Task: estimate the WC result for CaLiSb (No. 129).
Answer: lowest ω_opt(Γ) (< 0 if imaginary) 79.22 1/cm

Task: estimate the revPBE result for a two-dimensional crystal of GeSb2Se4 (remark: doubtful).
Answer: electron affinity (EA) 5.6 eV

Q: What does r²SCAN+rVV10 give for ReWSe4 (No. 187)?
A: The net spin moment is 0.2 Bohr magnetons per atom.

Q: What does DFT-PBEsol give for rutile titanium dioxide (No. 136) (under biaxial strain of +2.4% in the (100) plane) (remark: without LO-TO splitting)?
A: The ω_max(Γ) is 774 1/cm.
Experimentally, unstrained TiO2 (rutile, P42/mnm) has a highest zone-centre phonon of 826 cm⁻¹ (Raman).

Q: What does DFT-PBE give for MnLa4OS6 (No. 186) (remark: not the ground state)?
A: The net spin moment is 0.4 Bohr magnetons per atom.

Q: What does rev-vdW-DF2 give for ordered GeSe0.5S0.5 (No. 26)?
A: The ΔHf is -0.3 eV per atom.

Q: What does PBE+D3(BJ) give for ordered MgSn0.5Ge0.5O3 (No. 146) (under biaxial strain of -1% in the (11-20) plane)?
A: The strain energy is 2.095 meV/atom and the mean in-plane stress σ∥ (positive = tensile) is -3.159 GPa.

Q: What does DFT-PBE give for ordered TiGa0.5Al0.5 (No. 65)?
A: The longest center-to-vertex distance in the Al coordination polyhedron is 2.835 Å.

Q: What does SCAN give for Hf3SSe5 (R3) (-0.5% biaxial strain in the (0001) plane)?
A: The directional harmonic mean hole mass ⟨1/mh*⟩⁻¹ is 0.284 mₑ.

Q: What does DFT (LDA) give for In4Cu3Ni5 (No. 156) (remark: doubtful: it includes the strain energy of another functional's geometry)?
A: The ΔHf is 0.0 eV per atom.

Task: estimate the GFN1-xTB (tight binding) result for InGaN2 (Cm) (-3% uniaxial strain along [001]).
Answer: strain energy 5.813 meV/atom and axial stress under uniaxial loading (tensile positive) -4.133 GPa

Q: What does DFT-PBEsol give for AuInSn (Cm) (+1% biaxial strain in the (001) plane)?
A: The cell volume per atom is 25 Å³/atom.

Q: What does PET-OMAD-S (machine-learned potential) give for rocksalt zinc telluride?
A: The bulk modulus B is 57 GPa.
In experiments on ZnTe (cubic ZnS type, F-43m), the bulk modulus is 51 GPa (mean cation polyhedral modulus, equals crystal's by symmetry).

Task: estimate the DFT-r2SCAN result for Ga2InSb3 (No. 44).
Answer: cell volume per atom 31 Å³/atom

Q: What does DFT-PBEsol give for ordered PbZr0.5Ti0.5O3 (No. 123) (at 4.5 GPa)?
A: The directional harmonic mean hole mass ⟨1/mh*⟩⁻¹ is 0.422 mₑ.

Q: What does PBE0@PBE give for Al2MgS2Se2 (No. 5)?
A: The calculated smallest valence-to-conduction band gap at the same k-point is 4.634 eV.